Computed values

With HSE06@PBE, we obtain for cubic Na3OCl in Pm-3m a calculated band gap of 3.73 eV. With DFT-PBE, we obtain for trigonal HgZnTe2 in P3m1 a calculated band gap of 0.00 eV. Calculations on tetragonal ScAlN2 in P4/nmm (+0.8% (001) biaxial strain) with HSE03 yield a calculated band gap of 1.07 eV. With PBE0@PBE, we obtain for KInTe2 in I4/mcm a calculated band gap of 2.32 eV. With DFT-PBEsol, we obtain for sulvanite-type copper vanadium selenide (fixed Cu3NbSe4 cell) a calculated band gap of 0.80 eV. Calculations on tetragonal HfNb2N3 in I4/mmm (fixed HfZr2N3 cell) with DFT (LDA) yield a calculated band gap of 0.00 eV. With DFT (r2SCAN), we obtain for rhombohedral lithium hexafluoroarsenate in R-3 a calculated band gap of 6.54 eV. With DFT (r2SCAN), we obtain for tetragonal Hf2Ge in I4/mcm (-2.4% (001) biaxial strain) a calculated band gap of 0.00 eV. As measured, unstrained Hf2Ge (I4/mcm) has a band gap of 0 eV (metallic, no gap). With DFT (r2SCAN), we obtain for zinc-blende AlAs in F-43m a calculated band gap of 1.81 eV. As measured, it has a band gap of 2.23 eV (sphalerite, 298 K). Calculations on trigonal WMoB in P3m1 (fixed WMoC cell) with DFT (r2SCAN) yield a calculated band gap of 0.00 eV. With GW (G₀W₀@PBE), we obtain for NaSnAs in P63mc a calculated band gap of 0.57 eV. In the lab, it shows a band gap of 0.65 eV (powder, diffuse reflectance). With HSEsol, we obtain for YP in Fm-3m a calculated band gap of 0.00 eV. Experimentally, it has a band gap of 1.0 eV. With PBE0, we obtain for tetragonal GeSi3 in P-4m2 (+3.6% biaxial strain in (110), no Poisson relaxation) a calculated band gap of 1.63 eV. Calculations on GaAlN2 in R3m (+1% uniaxial strain along [1-100]) with HSE06@PBE yield a calculated band gap of 3.93 eV. Calculations on alpha-MgH2 in P42/mnm (at 7.5 GPa) with LAK yield a calculated band gap of 4.78 eV. Calculations on rock-salt LiCl in Fm-3m with HSE06@PBE yield a calculated band gap of 7.87 eV. As measured, it has a band gap of 9.4 eV (rock salt, mostly low-temperature values). Calculations on rhombohedral ScGaN2 in R-3m with revTPSS yield a calculated band gap of 1.45 eV. With hybrid DFT (HSE06), we obtain for orthorhombic SiGe in Pmma (-1.5% (001) biaxial strain) a calculated band gap of 0.77 eV. Measurements on Si0.5Ge0.5 (alloy, amorphous) find an optical gap of 1.45 eV (film, hydrogenated a-Si,Ge:H, about 50 at.% Ge, glow discharge, Tauc plot). With hybrid DFT (HSE06), we obtain for antifluorite lithium selenide a calculated band gap of 4.19 eV. Calculations on rock-salt SrS in Fm-3m (+1% uniaxial strain along [001]) with GW (G₀W₀@PBE) yield a calculated band gap of 3.89 eV. In the lab, unstrained SrS (face-centred cubic, Fm-3m) shows a band gap of 4.3 eV. With DFT-PBEsol, we obtain for perovskite potassium magnesium trifluoride (+1.6% (001) biaxial strain) a calculated band gap of 6.93 eV. With DFT-PBE, we obtain for cubic scandium dihydride in Fm-3m (fixed LuH2 cell) a calculated band gap of 0.00 eV. Calculations on Rb2PtC2 in P-3m1 with HSE06@PBE yield a calculated band gap of 1.88 eV. With hybrid DFT (HSE06), we obtain for In2GaN3 in P-3m1 (on the lattice of In2AlN3) a calculated band gap of 1.91 eV. With DFT-PBEsol, we obtain for cubic LiPdAl2 in Fm-3m a calculated band gap of 0.00 eV. With WC, we obtain for YZn in Pm-3m (on the lattice of YCd) a calculated band gap of 0.00 eV. As measured, unstrained YZn (Pm-3m) has a band gap of 0 eV (a metal, no gap). With DFT (r2SCAN), we obtain for cubic Li2AuGa in F-43m a calculated band gap of 0.00 eV. With B3LYP, we obtain for tetragonal MgZn2O3 in I-4m2 a calculated band gap of 3.59 eV. In the lab, MgZn2O3 (alloy, P63mc) shows a band gap of 3.99 eV (film, optical transmission). With HSE06@PBE, we obtain for rhombohedral Ca2PI in R-3m (-2.4% (11-20) biaxial strain) a calculated band gap of 2.24 eV. With DFT (LDA), we obtain for tetragonal tantalum diarsenide in I4/mmm a calculated band gap of 0.00 eV. Calculations on diamond (carbon) with DFT (r2SCAN) yield a calculated band gap of 4.33 eV. Experimentally, it has a band gap of 5.4 eV (diamond, 0 K). With DFT-PBEsol, we obtain for tetragonal diplatinum silicide (-1% (001) biaxial strain) a calculated band gap of 0.00 eV.